Calculated properties

Task: estimate the LDA result for scandium tantalate (space group P-4m2) (at 10 gigapascals).
Answer: m<sub>e</sub>* 0.60 m0

Q: What does MACE-MPA-0 (machine-learned potential) give for B2 nickel monoaluminide (space group Pm-3m)?
A: The atomic volume is 12 Å³ per atom.
As measured, NiAl (Pm-3m) has a volume of 11.96 Å³/atom (diffraction).

Q: What does LDA give for fcc nickel?
A: The net magnetization is 0.6 μB/atom.
In experiments on it, the saturation moment per atom is 0.61 μB (fcc, 298 K).

Task: estimate the PBE+D3(BJ) result for Ta<sub>2</sub>WMoSe<sub>8</sub> (space group P3m1) ((0001) biaxial strain, ε = +3%).
Answer: unit cell dimension a 3.454 Å, length of lattice vector c 25.12 Å, mass density 8.147 g/cm³, mean nearest-neighbor separation 2.586 Å, minimum distance from Ta to its nearest neighbors 2.601 Å and longest Ta–neighbour distance in the first coordination sphere 2.604 Å